crystal & space group & system & functional & remark & volume [Å³/atom] & measured \\
\hline
Sm4Fe3B6 & R-3m, #166 & - & PBE & - & 14.3 & - \\
Pt3NiAl4 & R3 & - & MACE-MPA-0 (machine-learned potential) & - & 14.2 & - \\
WO3 & P-42_1m, #113 & +1.5% uniaxial deformation along [110] & MACE-MPA-0 (machine-learned potential) & doubtful & 14.5 & unstrained WO3 (P21/c): volume = 13.24 Å³/atom (diffraction) \\
Hf2ZrAl & Pmm2, #25 & - & PBEsol & - & 20.3 & - \\
Ge2SbAlTe5 & P3m1, #156 & +1% equibiaxial strain in (0001) & rev-vdW-DF2 & - & 28.7 & - \\
Sn2SSe & R-3m & - & PW91 & - & 27.0 & - \\
SrSn2As2 & R-3m, #166 & +1.6% equibiaxial strain in (0001) & r2SCAN & - & 28.5 & unstrained SrSn2As2 (R-3m): volume = 27.27 Å³/atom (diffraction) \\
In2Ga6Te3Se5 & P3m1, #156 & at 2 GPa & SevenNet-l3i5+D3(BJ) (machine-learned potential) & - & 26.5 & - \\
Cd3B2Pb3C2 & P-6m2 & at 8 GPa & PET-OMAD-S (machine-learned potential) & - & 17.5 & - \\
LuGa3 & Pm-3m & - & PBEsol & - & 17.7 & volume = 18.11 Å³/atom (diffraction) \\
LuAlO3 & R3c, #161 & - & PET-MAD-S 1.6 (machine-learned potential) & - & 10.0 & - \\
AlB2-type MgB2 & P6/mmm & - & LAK & - & 9.5 & volume = 9.68 Å³/atom (diffraction) \\
Ga2AlBSb4 & Pm & - & PBE & - & 26.9 & - \\
rhombohedral LiNiO2 & - & +1.6% equibiaxial strain in (0001) & PBEsol & - & 8.4 & - \\
InSc3O6 & Cm, #8 & - & PBE & - & 13.7 & - \\
AlSb & F-43m & +1.2% biaxial strain in the (111) plane & PBE+D3(BJ) & - & 30.0 & unstrained AlSb (F-43m): volume = 28.86 Å³/atom (diffraction) \\